First-principles data

crystal, space group, measured, method, result
Fe2AlB2 MAB phase, -, "saturation moment per atom = 0.5 μB (orthorhombic AlFe2B2 type, powder, SQUID magnetometry)", r²SCAN, net magnetization 0.60 μB/atom
Cu1 F1 Nb1 O3, #2, -, r²SCAN, shear modulus 45 GPa; Young's modulus of elasticity 116 GPa